Computed values

Hf2PtNiSi2 (R3m)
functional: r2SCAN-L
volume: 17.4 Å³ per atom

wolframite-type MgWO4 (P2/c), Te substituting for W, 1 in 4
functional: PBE0@PBE
computed widest gap near the Fermi level: 5.591 eV
computed gap between filled and empty levels: 5.591 eV
lab value: undoped MgWO4 (wolframite, monoclinic, P2/c): band gap 4.06 eV

rock-salt gadolinium monobismuthide
functional: WC
remark: doubtful
mean Fermi velocity: 3.630 10⁵ m/s

(11-20)-oriented AgAl2Au2Ca surface (P-3m1, #164), d_slab = 6.6 Å
functional: HSE06 hybrid DFT
work function: 4.17 eV

(110)-oriented MoPtTiV surface (F-43m, #216), d_slab = 8.7 Å
functional: r2SCAN meta-GGA
work function: 4.69 eV

Ir3S2Te4 (C2/m)
functional: r2SCAN meta-GGA
density of states within about 0.4 eV of the Fermi level: 0.197 states/eV per atom

(11-20)-oriented GeLa3S2 surface (P-3m1, #164), d_slab = 8.5 Å
functional: DFT-LDA
remark: doubtful: it includes the strain energy of another functional's geometry
surface energy: 1.19 J/m²

S2SeY3 (P-3m1, #164), point defect Hf_Y (next to 6 S), substitution level 1/12
functional: OFR2
remark: doubtful: it includes the strain energy of another functional's geometry
substitution energy: 2.10 eV

Ba2Mg6Sn3 (P-62m, #189)
functional: HSE06 hybrid DFT
computed band gap: 0.00 eV

lutetium vanadate (C2/c, #15), point defect La_Lu, substitution level 1/4
functional: DFT (PBEsol)
remark: doubtful: it relaxed to a cell whose proportions differ from the given one's by over 8%
substitution energy: -0.01 eV

S2Se6TaW3 (P-6m2, #187), neutral point defect S_i, 48 atoms/cell
functional: DFT-LDA
density of states within about 0.4 eV of the Fermi level: 0.199 states/eV per atom

Cd3Se7Zn4 (R3, #146), neutral point defect v_Zn (site 2 of 2), 42-atom host supercell, chemical potentials taken from the elemental phases
functional: TM
remark: doubtful: it includes the strain energy of another functional's geometry
formation energy: 3.02 eV

CuF2O2PbSr (Cmcm, #63)
functional: DFT-LDA
density of states within about 0.4 eV of the Fermi level: 0.229 states/eV per atom

ErNi2P2 (I4/mmm, #139)
functional: r2SCAN meta-GGA
density of states within about 0.4 eV of the Fermi level: 0.734 states/eV per atom
spin polarisation near the Fermi level: -56.50 %
largest spin moment on one atom: 2.775 μB

(100)-oriented Ag2GeMgSe4 surface (I-4, #82), d_slab = 11.9 Å
functional: HSE06 hybrid DFT
electron affinity: 4.82 eV

(001)-oriented strontium mononitride surface (C2/m, #12), d_slab = 19.9 Å
functional: SevenNet-0 (machine-learned potential)
surface energy: 0.32 J/m²

(11-20)-oriented N4TiVZr2 surface (R3m, #160), d_slab = 7.7 Å
functional: optPBE-vdW
density of states within about 0.2 eV of the Fermi level: 0.555 states/eV per atom

(110)-oriented RhSbY surface (F-43m, #216), d_slab = 4.6 Å
functional: PBEsol+DMFT
largest lasting moment of a d shell in the paramagnet: 0.084 μB
largest instantaneous moment of a d shell: 1.157 μB
mass enhancement of the quasiparticles: 1.066

HfTa2Te8Zr (P-3m1, #164)
functional: HSE06+D3(BJ)
density of states within about 0.4 eV of the Fermi level: 0.367 states/eV per atom

Nb3Si2 (P4/mbm, #127), point defect Sc_Nb (6-fold site), substitution level 1/18
functional: r2SCAN meta-GGA
substitution energy: -0.40 eV

(010)-oriented CdCu2Se3SiTe surface (Cm, #8), d_slab = 4.1 Å
functional: rev-vdW-DF2
ionization potential: 5.51 eV

NbSn2PtS8 (P2/m), sheet, 1 layer
functional: vdW-DF2
remark: doubtful
density of states within about 0.2 eV of the Fermi level: 0.343 states/eV per atom

(101)-oriented cobalt distannide surface (I4/mcm, #140), d_slab = 8.2 Å
functional: MACE-MPA-0 (machine-learned potential)
surface energy: 0.79 J/m²

Al8Au3CaCu (C2/m, #12)
functional: r2SCAN meta-GGA
mean distance from Cu to its 10 nearest neighbours: 2.657 Å
mean distance from Au to its 10 nearest neighbours: 2.728 Å

BiGeSe2Y4 (P2/m, #10), point defect Sn_Bi, substitution level 1/4
functional: r2SCAN meta-GGA
lattice constant a: 7.264 Å
lattice constant b: 4.211 Å
lattice constant c: 7.336 Å
mean distance from the doped site to its 6 nearest neighbours: 2.978 Å
change in volume per atom: -0.068 %

Ir3V (Pm-3m, #221)
functional: DFT-LDA
density of states within about 0.4 eV of the Fermi level: 0.671 states/eV per atom

AlY2Zn (Amm2, #38), neutral point defect v_Zn, 24-atom host supercell, chemical potentials taken from the elemental phases
functional: HSE06 hybrid DFT
remark: doubtful: it includes the strain energy of another functional's geometry
formation energy: 1.81 eV

MgHg2Zn5S8 (P3m1), neutral Hg vacancy (site 1 of 2), 48-atom cell
functional: r2SCAN meta-GGA
mean outward shift of the defect site's first shell of neighbours: -0.267 Å
largest shift of a host atom: 0.326 Å

Sc2PAs (P4/mmm), neutral Li interstitial, 32-atom cell, from the pure elements
functional: HSE06 hybrid DFT
remark: doubtful: it includes the strain energy of another functional's geometry
formation energy: 0.59 eV

AsCoO4 (Imma, #74)
functional: r2SCAN meta-GGA
mean electron effective mass: 1.14 electron masses

(001)-oriented Ni2PPd surface (Cmcm, #63), d_slab = 9.7 Å
functional: MVS
density of states within about 0.2 eV of the Fermi level: 0.563 states/eV per atom

SnTe4W (P1, #1)
functional: r2SCAN+rVV10
volume: 28.8 Å³ per atom